Computed values

tetragonal PtMo (#123) by PBEsol+DMFT => computed bandgap 0.00 eV
tetragonal La2AsTe (#123), using the La2AsSe cell parameters by HSE06 => electronic density of states near the Fermi level (within about 0.2 eV) 0.274 states/eV per atom, ⟨vF⟩ 9.343 10⁵ m/s
rhombohedral ordered Ga0.5Al0.5N (#160), (0001) plane strained biaxially by +2%, remaining dimensions unchanged by B3LYP => computed minimum direct band gap 4.199 eV
tetragonal VTiGe (#139), +1% uniaxial deformation along [100], cell otherwise fixed by HSEsol => electronic density of states near the Fermi level (within about 0.2 eV) 0.405 states/eV per atom, strain energy 1.035 meV per atom, axial stress under uniaxial loading (tensile positive) 1.995 GPa
orthorhombic In5NP4 (#44) by r²SCAN => softest optical mode frequency at q = 0 (negative if unstable) 55.16 cm-1
Mg2SiO4 (P-3m1), +0.5% biaxial strain in the (0001) plane by GW (G0W0 from r²SCAN) => computed bandgap 7.80 eV; vs expt.: unstrained Mg2SiO4 (forsterite, Pnma): band gap = 8.4 eV (single crystal)
hexagonal Sc2AsTe (#194), under biaxial strain of -3% in the (0001) plane by PBEsol => softest optical mode frequency at q = 0 (negative if unstable) 83.99 cm-1
rhombohedral InSbO3 (#160), at p = 4.5 GPa by PBEsol => average volume per atom 14.9 Å^3/atom
monoclinic In4NSbPAs (#8), +1.5% uniaxial deformation along [010], cell otherwise fixed by r²SCAN => softest optical mode frequency at q = 0 (negative if unstable) 42.12 cm-1
rhombohedral ordered Ga0.5Al0.5P (#160), at p = 3 GPa by r²SCAN => length of lattice vector a 3.822 Å, c-axis length 18.72 Å, ρ 3.337 g/cm³, ⟨dNN⟩ 2.340 Å, minimum first-shell distance around Al 2.339 Å, longest Al–neighbour distance in the first coordination sphere 2.342 Å
SnIn2S2Te2 (R3m) by r²SCAN+rVV10 (remark: without LO-TO splitting) => highest phonon wavenumber at q = 0 (without LO–TO splitting) 225 cm-1
hexagonal Au3BaB2 (#191) by PET-MAD-S 1.6 (machine-learned potential) => enthalpy of formation 0.14 eV atom⁻¹
orthorhombic ordered Ba0.5Sr0.5Si2 (#71) by PBEsol => average volume per atom 23.4 Å^3/atom
rhombohedral BiAs3S2Te4 (#160), using the BiSb3S2Te4 cell parameters by rVV10 (remark: without LO-TO splitting) => highest phonon wavenumber at q = 0 (without LO–TO splitting) 199 cm-1
rhombohedral Hf3Ge3N8 (#166), (11-20) plane strained biaxially by +3%, remaining dimensions unchanged by WC => computed minimum direct band gap 1.379 eV
MgZr3O (Pm-3m) by vdW-DF-cx => average volume per atom 18.1 Å^3/atom
2H-MoTe2 (P63/mmc) by r²SCAN+rVV10 => softest optical mode frequency at q = 0 (negative if unstable) 23.74 cm-1, κl,avg (300 K) 18.66 W/(m K), phonon thermal conductivity κph in the plane normal to c at 300 K 26.86 W/(m K), average lattice thermal conductivity of the isotopically pure crystal at 300 K 19.99 W/(m K); vs expt.: thermal conductivity = 2.5 W/(m K) (single crystal, along c, 300 K, TDTR), thermal conductivity = 19 W/(m K) (single crystal, in the basal plane, 300 K, beam-offset TDTR)
cubic AlSr3O (#221) by r²SCAN (remark: without LO-TO splitting) => highest phonon wavenumber at q = 0 (without LO–TO splitting) 239 cm-1
W2CoNi (Pmm2), on the lattice of W2RuNi by r²SCAN => electronic density of states near the Fermi level (within about 0.2 eV) 0.731 states/eV per atom, ⟨vF⟩ 3.675 10⁵ m/s
tetragonal AlNiRuTi (#99) by rSCAN => electronic density of states near the Fermi level (within about 0.2 eV) 0.336 states/eV per atom, ⟨vF⟩ 4.077 10⁵ m/s
tetragonal ordered In0.4Ga0.6Sb (#119) by HSE06 => computed bandgap 0.43 eV; vs expt.: In0.4Ga0.6Sb (alloy, F-43m): band gap = 0.4 eV (polycrystal, 300 K, electrical and optical)
monoclinic Ga2ZnTe2Se2 (#5) by HSE06 => largest normal-mode wavenumber at the simulation cell's Brillouin-zone center 239.4 cm-1
triclinic SnZn2SiAsP3 (#1) by PBEsol => average volume per atom 21.1 Å^3/atom
tetragonal RuCrVTa (#99) by r²SCAN (remark: without LO-TO splitting) => highest phonon wavenumber at q = 0 (without LO–TO splitting) 343 cm-1
cubic ordered VW0.5Mo0.5 (#225), at p = 3 GPa by HSE06 => electronic density of states near the Fermi level (within about 0.2 eV) 0.623 states/eV per atom, ⟨vF⟩ 7.148 10⁵ m/s
InSb (I41/amd) by PBEsol => average volume per atom 26.2 Å^3/atom; vs expt.: InSb (F-43m): volume = 34.12 Å³/atom (diffraction)
trigonal AlGa3PAs3 (#156), under biaxial strain of +2% in the (0001) plane by mBEEF => average volume per atom 23.2 Å^3/atom
D022 NbAl3 (I4/mmm), -1.5% uniaxial strain along [100] by MS-B86bl => average volume per atom 15.8 Å^3/atom
cubic Ca4Te3O (#221) by MS1 => hole conductivity effective mass (directional harmonic mean) 0.817 mₑ
In4AlSb5 (I-4m2), +2.25% shear strain between [110] and [001] by vdW-DF2 => strain energy 1.270 meV per atom, τ 0.475 GPa
rhombohedral iridium (Ir) (#166) by r²SCAN => bulk modulus K 376 GPa; vs expt.: Ir (Fm-3m): bulk modulus = 364 GPa
monoclinic AgGeTaO5 (#15) by r²SCAN+D3(BJ)-ATM (remark: doubtful) => hole conductivity effective mass (directional harmonic mean) 4.513 mₑ